DFT results

Q: What does r2SCAN give for cubic Rh3InC (Pm-3m)?
A: The calculated band gap is 0.0 eV.

Q: What does r2SCAN give for monoclinic Mg2AlO2(BO3) (P2/m)?
A: The calculated band gap is 4.0 eV.

Task: estimate the DD-r2SCANH with spin-orbit coupling result for monoclinic ordered HfNI0.5Cl0.5 (P21/m).
Answer: calculated band gap 2.7 eV

Task: estimate the HSE06+D3 result for orthorhombic CuAlS2 (copper aluminum disulfide) (Pmc21).
Answer: calculated band gap 3.1 eV
In the lab, CuAlS2 (I-42d) shows a band gap of 3.49 eV (300 K, optical).